* Ti6C (Cmmm): PBEsol total EPC strength λ 0.344, electron MFP at room temperature 3.335 nm
* MgZnTe2 (R3m): r²SCAN crystallographic density Dx 4.604 g/cm^3, ⟨dNN⟩ 2.687 Å, lattice parameter a 4.435 Å, c-axis lattice parameter 21.90 Å, avg. NN distance at the Zn site (4 neighbors) 2.684 Å
* Ba2IrCu (R3m), at p = 2 GPa: PBEsol (remark: doubtful) mean magnitude of the group velocity on the Fermi surface 2.752 10⁵ m/s
* Sc4Mo4Sn3Ge (I4mm): PBEsol cell volume per atom 19.1 A^3/atom
* YRhInAl4 (P4/mmm): PBEsol minimum optical phonon frequency ω_min at the Γ point (imaginary modes negative) 108.5 cm^-1, 300 K lattice-scattering resistivity in the basal plane 9.808 μΩ·cm, phonon-limited resistivity along the c axis at room temperature 20.81 μΩ·cm, total EPC strength λ 0.225, electron MFP at room temperature 15.51 nm
* HgGaI (P3m1): HSE06 calculated lowest direct bandgap 1.906 eV
* PtGeS2Se (C2/m): rVV10 harmonic average of the effective mass of holes over crystal directions 1.052 m_e
* scheelite-type YVO4: r²SCAN calculated lowest direct bandgap 3.175 eV [measured: YVO4 (I41/amd): band gap = 3.5 eV (host of activated phosphor)]
* MgPdGa (I4mm): PBEsol directionally averaged resistivity–mean free path product 11.92 10⁻¹⁶ Ω m², ρλ figure of merit for basal-plane transport 10.65 10⁻¹⁶ Ω m², ρ0λ along c 15.66 10⁻¹⁶ Ω m², νH 0.307
* GaGeO3 (P-31m): HSE06 electron band mass 0.28 m_e
* TiSe2 (I4_1/amd): WC DOS within ~0.2 eV of EF 0.367 states/eV per atom
* HfAuZn2 (F-43m): PBEsol cell volume per atom 16.3 A^3/atom
* BeCd2Te3 (Cc): HISS calculated band gap 2.62 eV
* PdNb2Te6 (C2/m): optB86b-vdW (remark: doubtful: it includes the strain energy of another functional's geometry) ΔHf -0.40 eV atom⁻¹
* Sr3STe2 (I4/mmm): PET-OMat-S (machine-learned potential) polycrystalline shear modulus in the Voigt-Reuss-Hill approximation 22.70 GPa, Young's modulus (Voigt–Reuss–Hill average) 56.10 GPa, single-crystal elastic constant C11 63.93 GPa, single-crystal elastic constant C12 28.54 GPa, single-crystal elastic constant C13 12.85 GPa, single-crystal elastic constant C33 82.50 GPa
* V3MoSe2Te6 (P3m1): PBEsol+DMFT largest local d moment surviving at long times in the paramagnet 0.786 μB, largest instantaneous d-shell magnetic moment 2.002 μB, quasiparticle mass enhancement 1.738
* NaLiMgSe2 (P3m1): PBEsol ΔHf -1.21 eV atom⁻¹
* VRuF6 (R-3): PET-OMat-S (machine-learned potential) minimum optical phonon frequency ω_min at the Γ point (imaginary modes negative) 115.2 cm^-1
* AgCu2Sn4 (R-3m): r²SCAN+SOC cell volume per atom 21.3 A^3/atom
* Y3Zr (Pmm2): PET-OMAD-S (machine-learned potential) ΔHf 0.07 eV atom⁻¹
* Co4CuAgAl2 (Cmmm): LDA DOS within ~0.2 eV of EF 1.503 states/eV per atom, spin polarization P close to the Fermi level -74.02 %, maximum spin magnetic moment on a single atom 1.025 μB
* In2GaAsSb2 (P3m1), under biaxial strain of +1.5% in the (0001) plane, other dimensions fixed: HSEsol calculated band gap 0.00 eV
* ThCr2Si2-type SrCo2Si2, ε_biax = -0.5% in the (001) plane: r²SCAN cell volume per atom 16.5 A^3/atom
* NbAg2Au (I4/mmm): r²SCAN compression modulus 155 GPa
* ScTe2 (P-1): PBEsol DOS within ~0.4 eV of EF 0.267 states/eV per atom, Γ-point frequency of the computational cell's topmost phonon branch 242.8 cm^-1
* Sr2ZnTeO6 (C2/m): PBEsol electron band mass 0.38 m_e
* CdBe2S3 (I-4m2): PBEsol crystallographic density Dx 3.639 g/cm^3, ⟨dNN⟩ 2.183 Å, lattice parameter a 3.585 Å, c-axis lattice parameter 16.09 Å, avg. NN distance at the Be site (4 neighbors) 2.129 Å
* NbCoSi (F-43m): MS2 ΔHf -0.55 eV atom⁻¹
* SrSi (Pnma): PET-OMat-S (machine-learned potential) ΔHf -0.46 eV atom⁻¹ [measured: SrSi (Cmcm): formation enthalpy = -103.4 kJ/mol, or -0.5358 eV/atom (powder, 298 K, Knudsen effusion mass spectrometry and weight loss)]
* Li2HfIn3 (P4/mmm): PBEsol cell volume per atom 19.0 A^3/atom
* SrCdCu4O6 (Pmm2): HSE06 cell volume per atom 12.7 A^3/atom
* MoPt3 (Pmmn): SevenNet-0 (machine-learned potential) (remark: without LO-TO splitting) highest Γ-point phonon frequency 147 cm^-1